Simulation summary

Compound & Space group & Case & Functional & Remark & Result & experiment \\
\hline
rock-salt SrS & - & +1.2% axial strain in the [111] direction & DFT-PBEsol & - & volume 27 Å³ per atom & unstrained SrS (Fm-3m): volume = 27.26 Å³/atom (diffraction) \\
ScIn3N4 & P3m1 & - & DFT-PBEsol & without LO-TO splitting & highest zone-center phonon 615 cm⁻¹ & - \\
ordered RuGe0.5Si0.5 & #123 & - & DFT (LDA) & - & mean Fermi velocity 8.870 10⁵ m/s & - \\
marcasite-type RuAs2 & - & - & WC & - & theoretical smallest direct gap 0.774 eV & - \\
ordered Cd0.5Zn0.5O & #160 & - & PET-OMAD-S (machine-learned potential) & without LO-TO splitting & highest zone-center phonon 538 cm⁻¹ & - \\
potassium palladium chloride (K2PdCl4) & #123 & - & DFT-r2SCAN & - & lattice constant a 7.066 Å; lattice constant c 4.082 Å; density 2.660 g/cm³; mean distance to the nearest neighbour 2.578 Å & a = 7.04, c = 4.1 Å (tetragonal), density = 2.67 g/cm³ (298 K) \\
fcc Ca & #225 & - & DFT-PBE & - & density of states within about 0.2 eV of the Fermi level 1.163 states/eV per atom; mean Fermi velocity 3.970 10⁵ m/s; Drude plasma energy (mean over directions) 4.534 eV; resistivity times mean free path, ρλ (mean over directions) 11.30 10⁻¹⁶ Ω m² & - \\
tungsten molybdenum nitride (WMoN) & #109 & - & DFT-r2SCAN & - & density of states within about 0.2 eV of the Fermi level 0.564 states/eV per atom; Drude plasma energy (mean over directions) 5.136 eV; Drude plasma energy (in the basal plane) 5.329 eV; Drude plasma energy (along c) 4.728 eV; resistivity times mean free path, ρλ (mean over directions) 9.066 10⁻¹⁶ Ω m²; resistivity times mean free path, ρλ (in the basal plane) 8.512 10⁻¹⁶ Ω m² & - \\
intermetallic LiLa & #123 & - & PET-OMAD-S (machine-learned potential) & doubtful: the cell and its end members may not have kept one structure & energy of mixing from La and Li in the Fm-3m structure 86.97 meV/atom & - \\
CdAu5 & F-43m & - & DFT-r2SCAN & - & density 15.80 g/cm³; mean distance to the nearest neighbour 2.888 Å; lattice constant a 7.726 Å; mean distance from the Cd site to its 16 nearest neighbours 3.239 Å & - \\
hexagonal LiI & - & - & PET-OMAD-S (machine-learned potential) & - & shear modulus (Hill average) 3.58 GPa; Young's modulus (Hill average) 9.91 GPa; energy relative to the rocksalt structure 7.43 meV/atom; Poisson's ratio (Hill average) 0.386; longitudinal speed of sound in a polycrystal 2.344 km/s; transverse speed of sound in a polycrystal 1.011 km/s & LiI (Fm-3m): longitudinal speed of sound = 2.85 km/s (298 K); LiI (NaCl structure, Fm-3m): Young's modulus = 27.45 GPa (polycrystal, 298 K, Voigt-Reuss-Hill average of single-crystal constants, from single-crystal elastic constants), transverse speed of sound = 1.609 km/s (polycrystal, derived from elastic constants and density, VRH average); LiI (rock salt, Fm-3m): shear modulus = 10.89 GPa (single crystal, 295 K, Hill average of single-crystal constants, ultrasonic pulse), Poisson's ratio = 0.261 (single crystal, 295 K, Hill average of single-crystal constants, ultrasonic pulse) \\
scandium silver selenide (ScAgSe2) & #164 & under biaxial strain of +1.5% in the (0001) plane & B3LYP & - & theoretical smallest direct gap 2.285 eV & - \\
Pd2Si & Fm-3m & - & DFT-r2SCAN & doubtful: it includes the strain energy of another functional's geometry & formation energy -0.6 eV per atom & Pd2Si (P-62m): formation enthalpy = -240 kJ/mol (298 K) \\
Cu3Au-type Ir3Zr & - & - & DFT-PBEsol & - & density of states within about 0.2 eV of the Fermi level 0.691 states/eV per atom; mean Fermi velocity 5.212 10⁵ m/s; shear modulus (Hill average) 166.5 GPa; Young's modulus (Hill average) 421.1 GPa; elastic constant C11 444.8 GPa; elastic constant C12 224.9 GPa & - \\
BeZnS2 & P-4m2 & - & DFT-PBE & - & formation energy -0.9 eV per atom & - \\
Nb3Sb & Pm-3n & - & revPBE & - & formation energy -0.3 eV per atom & - \\